Simulation summary

HfSnSi$_{2}$O$_{8}$ in I$\bar{4}$m2, no. 119 by HSE03 → calculated E$_{g}$ (direct) 4.103 eV
Na$_{6}$CdI$_{8}$ in Fm$\bar{3}$m, no. 225 by PBE+D3 → V/N 34.2 A^3/atom
GaSb by DFT-LDA → Hill-averaged shear modulus G$_{H}$ 34.54 GPa, modulus of elasticity (Hill average) 85.89 GPa, elastic modulus C$_{11}$ 88.48 GPa, elastic modulus C$_{12}$ 39.44 GPa, elastic modulus C$_{44}$ 43.45 GPa, isotropic Poisson ratio (VRH) 0.243; vs lab value: shear modulus = 34.2 GPa (isotropic average of measured elastic constants), Young's modulus = 76 GPa (sphalerite), C11 = 90.89 GPa (zinc blende), C12 = 40.4 GPa (ZnS type, single crystal, adiabatic), C44 = 43.22 GPa (single crystal, 300 K), Poisson's ratio = 0.248 (isotropic average of measured elastic constants)
cubic LaAlO3 in Pm-3m, +1.5% uniaxial strain along [110] by DFT (PBE) → V/N 11.2 A^3/atom; vs lab value: unstrained LaAlO3 (Pm-3m): volume = 11.11 Å³/atom (diffraction)
MoFe2B4 in Immm, +1.5% uniaxial strain along [001] by LAK (remark: doubtful: the cells may be in different spin or electronic states, so their differences needn't come from the stated change) → electronic density of states near the Fermi level (within about 0.2 eV) 0.447 states/eV per atom, spin polarisation in the vicinity of the Fermi level -30.04 %, largest atomic spin magnetic moment 2.088 Bohr magnetons
HfZrN2O in Cm, +4.5% biaxial strain in the (010) plane by DFT (PBEsol) → V/N 12.5 A^3/atom
Ga$_{2}$BP$_{3}$ in Imm2, no. 44 by PET-MAD-S 1.6 (machine-learned potential) → elastic-constant Debye temperature T$_{D}$ 544.6 K
CoPt$_{2}$Ni in Pmmm, no. 47, biaxially strained by -1.5% in the (001) plane by EAM (force field) → V/N 12.6 A^3/atom
PtGa$_{2}$ in I4/mcm, no. 140 by DFT (PBE) (remark: doubtful) → c 5.413 Å
gamma′-Ni$_{3}$Ga by DFT (PBEsol) → electronic density of states near the Fermi level (within about 0.2 eV) 0.915 states/eV per atom, average Fermi velocity 2.356 10⁵ m/s, spin polarisation in the vicinity of the Fermi level -41.18 %, largest atomic spin magnetic moment 0.281 Bohr magnetons
vacancy-ordered double perovskite Cs$_{2}$TeCl$_{6}$, uniaxial strain ε = -0.5% along [110] by DFT (PBEsol) → mass per unit volume 3.547 g/cm^3, mean nearest-neighbour (NN) spacing 2.796 Å, minimum first-shell coordination distance d$_{min}$ of Cs 3.673 Å, d$_{max}$ from Cs to its first coordination shell 3.694 Å, strain averaged over the two transverse directions 0.124 %; vs lab value: unstrained Cs2TeCl6 (K2PtCl6 type, Fm-3m): density = 3.501 g/cm³ (298 K, pycnometry in toluene)
ordered In$_{0.75}$Ga$_{0.25}$Se$_{0.75}$S$_{0.25}$ in P3m1, no. 156 by DFT-LDA → calculated bandgap 0.35 eV
Ga2AlAs3 in P3m1, +1.2% biaxial strain in the (0001) plane by DFT (PBEsol) (remark: doubtful) → d$_{max}$ from As to its first coordination shell 2.474 Å
rock-salt ZrC in Fm$\bar{3}$m, no. 225 by r2SCAN meta-GGA → electronic density of states near the Fermi level (within about 0.2 eV) 0.131 states/eV per atom, Hill-averaged shear modulus G$_{H}$ 171.9 GPa, modulus of elasticity (Hill average) 413.2 GPa, elastic modulus C$_{11}$ 474.9 GPa, elastic modulus C$_{12}$ 108.7 GPa, elastic modulus C$_{44}$ 164.9 GPa; vs lab value: shear modulus = 172 GPa (single crystal, 298 K, carbon-deficient, C/Zr 0.89-0.94), Young's modulus = 400 GPa (298 K), C11 = 470 GPa (roughly, at room temperature, from phonon dispersion curves), C12 = 98.7 GPa (single crystal, 298 K, carbon-deficient, ZrC0.89 to ZrC0.94), C44 = 159.3 GPa (single crystal, 298 K, carbon-deficient, ZrC0.89 to ZrC0.94)
InGa2P2As in Imm2 by DFT-LDA → V/N 22.3 A^3/atom
GaAs, biaxially strained by +1% in the (110) plane by DFT (PBEsol) → V/N 23.0 A^3/atom; vs lab value: unstrained GaAs (F-43m): volume = 22.59 Å³/atom (diffraction)
Mo6PtAl in Pm-3, -1.6% biaxial strain in the (110) plane by PET-OMat-S (machine-learned potential) → V/N 15.3 A^3/atom
Pb$_{2}$AlNbO$_{6}$ in P4/mmm, no. 123 by MACE-MPA-0 (machine-learned potential) → lowest zone-center optical phonon frequency (negative if imaginary) -99.81 1/cm
ZrWMo$_{2}$S$_{8}$ in Pmm2, no. 25, uniaxial strain ε = +2% along [100] by GFN1-xTB (tight binding) (remark: doubtful: it relaxed to a cell whose proportions differ from the given one's by over 8%) → V/N 18.6 A^3/atom
omega-phase Ti, P = 4 GPa by GFN1-xTB (tight binding) → lowest zone-center optical phonon frequency (negative if imaginary) -63.61 1/cm
FeCo$_{3}$Ni in Cm, no. 8, biaxially strained by -1.5% in the (001) plane by EAM (force field) → strain energy 3.123 meV atom⁻¹, avg. in-plane stress (+ = tension) -3.223 GPa
wurtzite InBi by PET-OMat-S (machine-learned potential) (remark: without LO-TO splitting) → highest optical phonon frequency at Γ 135 1/cm
Ba$_{2}$FeNbO$_{6}$ in P4/mmm, no. 123, biaxially strained by +0.8% in the (110) plane by DFT (PBEsol) → V/N 13.3 A^3/atom
HfSiN$_{2}$O in Cc, no. 9 by HSE06@PBE → calculated E$_{g}$ (direct) 5.001 eV
LiHS in Ama2 by HSE06 hybrid DFT → calculated bandgap 4.62 eV
MoSe$_{2}$, ultrathin sheet by rev-vdW-DF2 → lowest zone-center optical phonon frequency (negative if imaginary) 162.3 1/cm
HfTaMoC$_{3}$ in C2/c, no. 15 by DFT (PBE) → V/N 11.3 A^3/atom
WMoCo6 in P-6m2 by WC → calculated bandgap 0.00 eV
KMnP in P4/nmm, no. 129, +3% (001) biaxial strain, out-of-plane dimension fixed by DFT (PBE) (remark: not the ground state) → electronic density of states near the Fermi level (within about 0.2 eV) 0.859 states/eV per atom, spin polarisation in the vicinity of the Fermi level -55.19 %, largest atomic spin magnetic moment 1.699 Bohr magnetons, strain energy 10.90 meV atom⁻¹, avg. in-plane stress (+ = tension) 2.170 GPa; vs lab value: unstrained KMnP (P4/nmm): ordered moment = 3.96 μB (powder, for Mn, 12 K, neutron diffraction)
ordered Ge$_{0.875}$Si$_{0.125}$ in Pmm2, no. 25, biaxially strained by +3% in the (100) plane by DFT (PBEsol) → cell parameter a 3.946 Å, b 8.237 Å, c 5.813 Å, mass per unit volume 4.715 g/cm^3, mean nearest-neighbour (NN) spacing 2.467 Å, minimum first-shell coordination distance d$_{min}$ of Si 2.442 Å
ordered Sn$_{0.5}$Ge$_{0.5}$ in P6$_{3}$mc, no. 186 by DFT (PBEsol) → longitudinal sound velocity v$_{l}$ (polycrystalline) 4.133 km/s, S-wave velocity of the polycrystalline material 2.382 km/s, elastic-constant Debye temperature T$_{D}$ 257.8 K
CaCu$_{2}$P$_{2}$ in I4/mmm, no. 139 by PET-OMat-S (machine-learned potential) (remark: without LO-TO splitting) → highest optical phonon frequency at Γ 381 1/cm